DFT results

PbBi2Te2S2 (R-3m) was studied in r2SCAN+rVV10, where its electron density of states mass equals 0.14 m_e, its effective density of conduction states at 300 K equals 1.4e+18 per cm³, its distance to the next conduction band equals 0.86 eV, its hole mass equals 0.25 m_e, its hole density of states mass equals 0.23 m_e and its effective density of valence states at 300 K equals 2.7e+18 per cm³. Within r2SCAN+U, FeAl2F9 (P-3m1) is found to have a bulk over shear modulus of 1.85, a longitudinal sound speed of 8.44 km/s, a transverse sound speed of 4.73 km/s, a mean sound speed of 5.27 km/s, a Debye temperature of 675 K and a minimum lattice thermal conductivity of 1.8 W/(m K). Within DFT-HSE06, BaS2 (C2/c) is found to have a calculated band gap of 2.71 eV. When BaS2 (C2/c) is measured, the band gap is 2.72 eV (nanostructure, diffuse reflectance). Within DFT-r2SCAN, KMgCl2F (P4/mmm) is found to have a quadrupole coupling size (Mg) of 15.8 MHz, a highest NQR line (Mg) of 4.73 MHz, a field gradient Vzz (Cl) of 6.51 ×10²¹ V/m², a field gradient's asymmetry (Cl) of 0.57, a quadrupole coupling size (Cl) of 12.9 MHz and a highest NQR line (Cl) of 6.78 MHz. Pd4InGa3 (R3) was studied in DFT-r2SCAN, where its quadrupole coupling size (Ga) equals 26.5 MHz and its highest NQR line (Ga) equals 13.3 MHz. Within r2SCAN+U, Na3Sr2MoO6 (C2/m) is found to have a mean spins with what they induce (Mo) of 1 μB. Within DFT-r2SCAN, Ca4Au5Zn2 (P2/m) is found to have a states at the Fermi level of 0.38 per eV per atom. Within r2SCAN+rVV10, TlIn2GaSe4 (I222) is found to have a hole mass (along c) of 0.34 m_e, a hole mass (along b) of 0.35 m_e and a hole mass (along a) of 2.9 m_e. Within DFT-r2SCAN, Y2MnPd3Si4 (P-4m2) is found to have a shear modulus of 65.6 GPa, a Young's modulus of 168 GPa, a Poisson ratio of 0.28, a density of 6.50 g/cm³, a hydrostatic bulk modulus of 127 GPa and a universal anisotropy index of 0.11. PdI4Br (Amm2) was studied in r2SCAN+rVV10, where its formation energy equals -0.10 eV per atom. Within r2SCAN+U shifted to the HSE06 gap, FeSnSbO6 (P-31c) is found to have an onset of direct absorption at 1 per μm of 3.57 eV, a calculated onset above band gap of 0.06 eV, an onset of direct absorption at 10 per μm of 3.69 eV, a direct absorption at 589 nm of 0.00 per μm and an efficiency of an ideal solar cell 0.5 μm thick by direct absorption of 1.0 %. Within r2SCAN+rVV10 shifted to the HSE06 gap, C18H18N2S2 (Cc) is found to have an onset of direct absorption at 1 per μm of 3.97 eV, a calculated onset above band gap of 0.22 eV, an onset of direct absorption at 10 per μm of 4.28 eV, a direct absorption at 589 nm of 0.00 per μm and an efficiency of an ideal solar cell 0.5 μm thick by direct absorption of 0.1 %. Te2I2Br2 (P1) was studied in r2SCAN+rVV10, where its volume equals 37.1 Å³ per atom. K2GdF5 (Pnma) was studied in DFT-r2SCAN, where its magnetic moment equals 0.00 μB per atom. PbRuCl6 (C2/m) was studied in r2SCAN+rVV10, where its distance to the next valence band of its spin equals 0.46 eV. Within DFT-r2SCAN, Y6MnSn2 (P-62m) is found to have a volume of 28.6 Å³ per atom. Within DFT-r2SCAN, YAuIn3 (I4mm) is found to have an electrons per atom (filled shells, Y 4d) of 1.9, a band centre from the Fermi level (filled shells, Y 4d) of -2.35 eV, an electrons per atom (filled shells, Au 5d) of 9.5, a band centre from the Fermi level (filled shells, Au 5d) of -5.52 eV, an electrons per atom (filled shells, In 5s) of 1.1 and a band centre from the Fermi level (filled shells, In 5s) of -6.28 eV. Within r2SCAN+rVV10, Cs2RhBr2Cl4 (I4/mmm) is found to have a site moments (Rh) of 0.53 μB, a site moments (Br) of 0.09 μB and a site moments (Cl) of 0.03 μB. Within DFT-r2SCAN, ZrPd4Zn2In (P4/mmm) is found to have a field gradient Vzz (Zr) of 4.56 ×10²¹ V/m², a field gradient's asymmetry (Zr) of 0.00, a quadrupole coupling size (Zr) of 19.4 MHz, a highest NQR line (Zr) of 5.82 MHz, a field gradient Vzz (Pd) of 7.18 ×10²¹ V/m² and a field gradient's asymmetry (Pd) of 0.00. V4C2AsS (P-6m2) was studied in DFT-r2SCAN, where its field gradient Vzz (C) equals 0.42 ×10²¹ V/m², its field gradient's asymmetry (C) equals 0.00, its field gradient Vzz (As) equals -10.3 ×10²¹ V/m², its field gradient's asymmetry (As) equals 0.00, its quadrupole coupling size (As) equals 77.3 MHz and its highest NQR line (As) equals 38.7 MHz. FrGdW2O8 (C2/c) was studied in r2SCAN+U, where its mean Bader charge (Fr) equals 0.91 e, its mean Bader charge (Gd) equals 2.28 e, its mean Bader charge (W) equals 3.13 e and its mean Bader charge (O) equals -1.18 e. YMgInGa (Pmmm) was studied in DFT-r2SCAN, where its width of hyperbolic range equals 0.00 eV and its mean interband ε2 from 800 to 2500 nm equals 25. CePt2In7 (I4/mmm) was studied in DFT-r2SCAN, where its states at the Fermi level equals 0.36 per eV per atom. Within DFT-r2SCAN, ZrTaN3 (Pnma) is found to have a bulk modulus of 265 GPa.